{"compound": "Co6PtNi5", "space_group": "#71", "method": "DFT (PBEsol)", "E_form [eV/atom]": 0.0}
{"compound": "TiS2", "space_group": "#194", "method": "r²SCAN+D3(BJ)", "mean atomic volume [A^3/atom]": 19, "expt.": "TiS2 (C2/m): volume = 39.12 Å³/atom (diffraction)"}
{"compound": "ZnSe", "space_group": "#136", "system": "+0.75% biaxial strain in the (100) plane", "method": "HLE17", "calculated lowest direct band-gap energy E_dir [eV]": 2.212, "expt.": "unstrained ZnSe (F-43m): band gap = 2.58 eV (298 K, direct)"}
{"compound": "CaPbSeO6", "space_group": "#149", "method": "SevenNet-l3i5 (machine-learned potential)", "E_form [eV/atom]": -1.3}
{"compound": "SrAuIn", "space_group": "#62", "system": "+2.25% biaxial strain in the (001) plane", "method": "DFT (PBEsol)", "density of states N(E) averaged over approximately EF ± 0.4 eV [states/eV per atom]": 0.518, "E_strain [meV atom⁻¹]": 4.239, "avg. in-plane stress (+ = tension) [GPa]": 1.153}
{"compound": "NbAs", "space_group": "I41md", "system": "-2.25% uniaxial strain along [110], other dimensions held", "method": "HSEsol", "E_strain [meV atom⁻¹]": 12.54, "uniaxial stress (tension positive) [GPa]": -10.95}
{"compound": "Ca2Cu6P5", "space_group": "I4/mmm", "system": "-0.8% biaxial strain in the (001) plane", "method": "DFT (r2SCAN)", "length of lattice vector a [Å]": 3.959, "lattice constant c [Å]": 24.62, "crystal density [g/cm^3]": 5.303, "average distance from each atom to its closest neighbor [Å]": 2.427, "smallest first-neighbour distance of phosphorus [Å]": 2.248, "distance from P to its farthest first-shell neighbor [Å]": 2.379, "expt.": "unstrained Ca2Cu6P5 (I4/mmm): a = 4.015, c = 24.657 Å"}
{"compound": "ScTiTaO6", "space_group": "#163", "method": "HLE17", "calculated bandgap energy [eV]": 2.9}